Q: What does SevenNet-0 (machine-learned potential) give for Pb substituting for As (site 2 of 5) in BeAs2 in C2/c (1 in 16)?
A: The substitution energy is 0.9 eV.

Task: estimate the PET-OMAD-S (machine-learned potential) result for Sc$_3$PdAl$_3$Si$_2$ in P$\bar{6}$2m, #189.
Answer: polycrystalline shear modulus in the Voigt-Reuss-Hill approximation 63.53 GPa, E$_{Hill}$ 158.4 GPa, second-order elastic constant C$_{11}$ 175.9 GPa, second-order elastic constant C$_{12}$ 67.13 GPa, second-order elastic constant C$_{13}$ 69.34 GPa and second-order elastic constant C$_{33}$ 175.6 GPa

Q: What does DFT (r2SCAN) give for neutral Gd$_{i}$ in Gd$_3$InO$_6$ in Cmc2$_1$, #36 (supercell of 40 atoms)?
A: The total spin magnetic moment of the cell is 92 Bohr magnetons and the largest local magnetic moment (spin contribution) is 6.777 Bohr magnetons.

Task: estimate the DFT (r2SCAN) result for neutral Rh$_{i}$ in HgRhF$_6$ in R$\bar{3}$, #148 (supercell of 32 atoms).
Answer: total spin magnetic moment of the cell 1 Bohr magnetons and largest local magnetic moment (spin contribution) 0.212 Bohr magnetons

Q: What does DFT (r2SCAN) give for neutral V$_{C}$ (site 1 of 2) in GeSiC in Cm, #8 (36 atoms per supercell, pure elements as reference)?
A: The E$_f$ is 0.1 eV.

Q: What does DFT (PBEsol) give for Pt$_3$Ir$_2$Co in Cmmm, #65?
A: The DOS within ~0.4 eV of E$_F$ is 1.367 states/eV per atom, the spin polarisation near the Fermi level is -8.16 % and the largest local magnetic moment (spin contribution) is 1.868 Bohr magnetons.

Task: estimate the DFT (PBEsol) result for the (100) surface of MoPt3 in I4/mmm (7.7 Å film).
Answer: E$_{vac}$ − E$_F$ 5.4 eV

Q: What does M06-HF give for Bi$_2$Te$_3$SeCl$_8$ in P1, #1?
A: The calculated band gap E$_g$ is 5.7 eV.

Q: What does r2SCAN+SOC give for Sr substituting for La (site 1 of 2) in La6PtSe5 in C2/m (1 in 18)?
A: The DOS within ~0.4 eV of E$_F$ is 0.594 states/eV per atom.

Q: What does HISS give for the Mg$_2$CuAs$_2$O$_8$(001) surface in P$\bar{1}$, #2 (6.2-Å-thick slab)?
A: The valence band maximum below the vacuum level is 9.8 eV.

Task: estimate the DFT (PBEsol) result for Ru substituting for Zr in rock-salt ZrN in Fm-3m (6.25% Ru).
Answer: DOS within ~0.4 eV of E$_F$ 0.376 states/eV per atom

Task: estimate the DFT (PBEsol) result for the Sn$_2$Zr$_3$Se$_8$(110) surface in C2/m, #12 (13.3-Å-thick slab).
Answer: EA 4.7 eV

Q: What does SCAN+rVV10 give for Re$_{Al}$ (site 2 of 3) in WAl$_5$ in P6$_3$22, #182 (2.5% Re substitution)?
A: The DOS within ~0.4 eV of E$_F$ is 0.213 states/eV per atom.

Q: What does TPSS give for MoMnFeAl in F$\bar{4}$3m, #216?
A: The DOS within ~0.4 eV of E$_F$ is 0.596 states/eV per atom.

Task: estimate the DFT (PBEsol) result for Ba2SrCd6N6 in P-31m.
Answer: mean atomic volume 17 A^3/atom

Q: What does DFT (PBEsol) give for the FePt$_2$Ni$_2$(11$\bar{2}$0) surface in R3m, #160 (6.6-Å-thick slab)?
A: The E$_{vac}$ − E$_F$ is 4.8 eV.

Task: estimate the DFT (PBEsol) result for the (010) surface of ScPd6Ga2 in C2/m (6.7 Å film).
Answer: DOS within ~0.2 eV of E$_F$ 0.444 states/eV per atom

Q: What does DFT (r2SCAN) give for the Ti$_5$V$_7$(10$\bar{1}$0) surface in P$\bar{3}$m1, #164 (4.3-Å-thick slab)?
A: The E$_{vac}$ − E$_F$ is 4.0 eV.

Q: What does mBEEF give for Ag$_6$SnBi in P4/mmm, #123?
A: The DOS within ~0.4 eV of E$_F$ is 0.274 states/eV per atom.

Q: What does WC give for neutral V$_{In}$ (site 1 of 3) in ordered In$_{0.375}$Al$_{0.625}$P$_{0.75}$Sb$_{0.25}$ in Cm, #8 (supercell of 48 atoms)?
A: The DOS within ~0.4 eV of E$_F$ is 0.173 states/eV per atom.

Q: What does HSE12s give for Cd$_5$RuTe$_6$ in P1, #1 (pair in the close arrangement) (remark: doubtful: it includes the strain energy of another functional's geometry)?
A: The pair interaction energy (negative = attractive) is -0.262 eV.

Task: estimate the optB86b-vdW result for the Ru$_5$AuGa$_6$(001) surface in Immm, #71 (19.1-Å-thick slab) (remark: doubtful: it includes the strain energy of another functional's geometry).
Answer: γ$_{surf}$ 2.0 J m-2

Task: estimate the hybrid DFT (HSE06) result for the (110) surface of ZrAg4 in I4/m (18.5 Å film) (remark: doubtful: it includes the strain energy of another functional's geometry).
Answer: γ$_{surf}$ 1.2 J m-2

Task: estimate the DFT (r2SCAN) result for the (010) surface of MnGa2O4 in C2/m (6.0 Å film) (remark: not the ground state).
Answer: γ$_{surf}$ 1.0 J m-2

Q: What does DFT (LDA) give for neutral Pb$_{i}$ in Ba$_3$Ti$_2$PbO$_9$ in Amm2, #38 (supercell of 30 atoms) (remark: doubtful: the moment doesn't fit the electron count, so bands are partly filled on this k-mesh)?
A: The total spin magnetic moment of the cell is 0.831 Bohr magnetons and the largest local magnetic moment (spin contribution) is 0.167 Bohr magnetons.

Q: What does mTASK give for neutral V$_{Co}$ in ZrCoCu$_4$ in F$\bar{4}$3m, #216 (supercell of 24 atoms) (remark: doubtful)?
A: The total spin magnetic moment of the cell is 3.097 Bohr magnetons.

Q: What does r2SCAN+D3(BJ) give for Ga2AlP3 in Cm?
A: The calculated maximum bandgap in the neighbourhood of the Fermi energy is 1.895 eV and the calculated E$_{gap}$ (HOMO-LUMO) is 1.895 eV.

Task: estimate the DFT (PBEsol) result for the MnAlSi(110) surface in I4mm, #107 (10.6-Å-thick slab).
Answer: γ$_{surf}$ 2.1 J m-2

Task: estimate the MACE-MPA-0 (machine-learned potential) result for a neutral H interstitial in In6Ga in C2/m (28-atom cell, In-rich) (remark: doubtful: it relaxed to a cell whose proportions differ from the given one's by over 8%).
Answer: E$_f$ 0.6 eV

Task: estimate the DFT (PBEsol) result for neutral V$_{Sb}$ in ordered InP$_{0.6}$Sb$_{0.4}$ in C2, #5 (30 atoms per supercell, pure elements as reference).
Answer: E$_f$ 2.3 eV

Q: What does hybrid DFT (HSE06) give for Pt8Ni in I4/mmm (remark: doubtful)?
A: The total magnetic moment per atom is 0.5 μB per atom.

In the lab, undoped ZnGeAs2 (I-42d) shows a band gap of 1.15 eV.
Q: What does hybrid DFT (HSE06) give for Br substituting for As in chalcopyrite ZnGeAs2 in I-42d (1 in 16)?
A: The calculated maximum bandgap in the neighbourhood of the Fermi energy is 0.784 eV and the calculated E$_{gap}$ (HOMO-LUMO) is 0.784 eV.